Within HSE, α-MnS (Fm-3m) is found to have a cell volume per atom of 17.6 Å^3/atom. As measured, MnS (Fm-3m) has a volume of 17.82 Å³/atom (diffraction).
Within GGA-PBE, NaK₂Sb (P6₃/mmc) is found to have a cell volume per atom of 38.5 Å^3/atom.
Within GGA-PBE, GaSc₄Te₂ (I4/mcm) is found to have a cell volume per atom of 23.7 Å^3/atom.
Within r2SCAN+rVV10, GaHg₂TlTe₄ (I4̄2m) is found to have a cell volume per atom of 32.1 Å^3/atom.
CoGdC₄ (Cmmm) was studied in r²SCAN, where its cell volume per atom equals 11.7 Å^3/atom.
Cu₂NaKO₄ (Pmmn) was studied in r2SCAN+rVV10, where its cell volume per atom equals 14.4 Å^3/atom.
AlNi₂Mn₃ (Cmmm) was studied in r²SCAN, where its cell volume per atom equals 13.1 Å^3/atom.
Within r²SCAN, CoK₂SiO₄ (I4̄) is found to have a cell volume per atom of 14.3 Å^3/atom.
Ruddlesden–Popper SnCs₂I₂Cl₂ (I4/mmm) was studied in HSEsol, where its cell volume per atom equals 41.3 Å^3/atom.
Within r2SCAN+rVV10, CdTlNaTe₂ (I4̄m2) is found to have a cell volume per atom of 31.9 Å^3/atom.
Within r2SCAN+U, FeB₂O₃F₂ (P2/c) is found to have a cell volume per atom of 9.7 Å^3/atom.
Y2MnRhO6 (P21/c) was studied in GGA-PBE, where its cell volume per atom equals 11.4 Å^3/atom.